DFT results

With Stillinger-Weber (force field), we obtain for ordered HgSe0.75Te0.25 (R3m, rhombohedral) (under biaxial strain of +2.4% in the (11-20) plane, other dimensions fixed) (remark: without LO-TO splitting) a highest optical phonon frequency at Γ of 203 cm⁻¹.
With PBEsol, we obtain for AuSr2P (R3m, rhombohedral) (remark: without LO-TO splitting) a highest optical phonon frequency at Γ of 219 cm⁻¹.
Calculations on Nb2Ca3O8 (R-3m, rhombohedral) with MACE-MPA-0 (machine-learned potential) (remark: without LO-TO splitting) yield a highest optical phonon frequency at Γ of 879 cm⁻¹.
Calculations on HfPbK2Te4 (P2/m, monoclinic) (at 1.5 gigapascals) with PBEsol (remark: without LO-TO splitting) yield a highest optical phonon frequency at Γ of 165 cm⁻¹.
With PBEsol, we obtain for Zn2HgMg3Te6 (P3m1, trigonal) (remark: without LO-TO splitting) a highest optical phonon frequency at Γ of 283 cm⁻¹.
Calculations on AgScBaS2Se (Cmcm, orthorhombic) with PET-OMAD-S (machine-learned potential) (remark: without LO-TO splitting) yield a highest optical phonon frequency at Γ of 294 cm⁻¹.
Measurements on GeTe (R3m) find a highest zone-centre phonon of 140 cm⁻¹ (rhombohedral, A1 mode, Raman). Calculations on alpha-GeTe with r2SCAN (remark: without LO-TO splitting) yield a highest optical phonon frequency at Γ of 158 cm⁻¹.
With HSE06+D3(BJ), we obtain for HfSnSe2Te2 (P-3m1) (-2.4% uniaxial strain along [0001]) (remark: without LO-TO splitting) a highest optical phonon frequency at Γ of 255 cm⁻¹.
Calculations on KHg2InSe4 (I222) (+4.5% shear strain between [100] and [010]) with r2SCAN (remark: without LO-TO splitting) yield a highest optical phonon frequency at Γ of 245 cm⁻¹.
Calculations on Pb3Sn2Se2Te3 (R3m, rhombohedral) (uniaxial [1-100] strain of -1.6%) with PBEsol (remark: without LO-TO splitting) yield a highest optical phonon frequency at Γ of 143 cm⁻¹.
With HSE06, we obtain for CaSrNBr (R-3m, rhombohedral) (remark: without LO-TO splitting) a highest optical phonon frequency at Γ of 475 cm⁻¹.
With PBEsol, we obtain for B2 CoFe (Pm-3m) (+2.4% biaxial strain in the (110) plane, other dimensions held) (remark: without LO-TO splitting) a highest optical phonon frequency at Γ of 242 cm⁻¹.
With PBEsol, we obtain for Al2Te3 (I4_1md, tetragonal) (remark: without LO-TO splitting) a highest optical phonon frequency at Γ of 389 cm⁻¹.
Calculations on Cu3ZnO4 (Pmm2, orthorhombic) with r2SCAN+rVV10 (remark: without LO-TO splitting) yield a highest optical phonon frequency at Γ of 554 cm⁻¹.
Calculations on Al2Ru3W (P4/mmm, tetragonal) with r2SCAN (remark: without LO-TO splitting) yield a highest optical phonon frequency at Γ of 365 cm⁻¹.
With r2SCAN, we obtain for Ag3Zn4 (I4/mmm, tetragonal) (remark: without LO-TO splitting) a highest optical phonon frequency at Γ of 177 cm⁻¹.
Calculations on Pb2HgZnO6 (R3, rhombohedral) with SevenNet-l3i5+D3(BJ) (machine-learned potential) (remark: without LO-TO splitting) yield a highest optical phonon frequency at Γ of 535 cm⁻¹.
With PBEsol, we obtain for RbAsS2 (Cc, monoclinic) ((010) in-plane biaxial strain of +2%) (remark: without LO-TO splitting) a highest optical phonon frequency at Γ of 425 cm⁻¹.
With r2SCAN, we obtain for NaCl-type BaTe ((001) in-plane biaxial strain of -0.75%) (remark: without LO-TO splitting) a highest optical phonon frequency at Γ of 99 cm⁻¹.
With PBEsol, we obtain for YAuSi (P63mc) (remark: without LO-TO splitting) a highest optical phonon frequency at Γ of 318 cm⁻¹.
With SevenNet-l3i5 (machine-learned potential), we obtain for VAg2KO4 (I-42m, tetragonal) (remark: without LO-TO splitting) a highest optical phonon frequency at Γ of 733 cm⁻¹.
Calculations on PdV3N (Pm-3m, cubic) with LDA (remark: without LO-TO splitting) yield a highest optical phonon frequency at Γ of 741 cm⁻¹.
Calculations on SrOCl (C2/m, monoclinic) with HSE06+D3 (remark: without LO-TO splitting) yield a highest optical phonon frequency at Γ of 907 cm⁻¹.
Calculations on GaScSb2Te6 (R3m, rhombohedral) with r2SCAN+rVV10 (remark: without LO-TO splitting) yield a highest optical phonon frequency at Γ of 238 cm⁻¹.
With HSE06, we obtain for AgW5 (Cmmm, orthorhombic) ((001) in-plane biaxial strain of +2%) (remark: without LO-TO splitting) a highest optical phonon frequency at Γ of 208 cm⁻¹.
Calculations on Zn3Sr2BaO6 (C2, monoclinic) (at 3 gigapascals) with r2SCAN (remark: without LO-TO splitting) yield a highest optical phonon frequency at Γ of 672 cm⁻¹.
With PBEsol, we obtain for Sn2YLa (P4/mmm, tetragonal) (remark: without LO-TO splitting) a highest optical phonon frequency at Γ of 148 cm⁻¹.
With r2SCAN, we obtain for YLaMg (I4mm, tetragonal) ([110]–[001] shear strain: +1.12%) (remark: without LO-TO splitting) a highest optical phonon frequency at Γ of 221 cm⁻¹.
As measured, unstrained CuCNS (3-layer polytype, R3m) has a highest zone-centre phonon of 2173 cm⁻¹ (powder, Raman). With r2SCAN, we obtain for 3R β-CuCNS (R3m, rhombohedral) (uniaxial [11-20] strain of +2%) (remark: without LO-TO splitting) a highest optical phonon frequency at Γ of 2200 cm⁻¹.
With PBEsol, we obtain for AlCuFe (P4/nmm, tetragonal) (remark: without LO-TO splitting) a highest optical phonon frequency at Γ of 328 cm⁻¹.
With r2SCAN, we obtain for Al2In2NAs3 (Cm, monoclinic) (remark: without LO-TO splitting) a highest optical phonon frequency at Γ of 479 cm⁻¹.
Experiment gives unstrained SnS2 (P-3m1) a highest zone-centre phonon of 339 cm⁻¹ (single crystal, room-temperature far-infrared reflectivity). With optB88-vdW, we obtain for SnS2 (R-3m) (on the lattice of ZrS2) (remark: without LO-TO splitting) a highest optical phonon frequency at Γ of 333 cm⁻¹.